First-principles data

scheelite-type barium molybdate (space group #88) | PET-OMAD-S (machine-learned potential) | elastic stiffness c44 26.46 GPa | maximum zone-centre vibrational frequency of the computational cell 877.0 cm-1 | ν_VRH 0.323 | longitudinal sound velocity v_l (polycrystalline) 4.289 km s⁻¹ | aggregate shear-wave velocity V_S 2.195 km s⁻¹ | elastic-constant Debye temperature T_D 287.9 K; vs expt.: Debye temperature = 295 K (calorimetric, relaxation calorimetry at very low temperatures)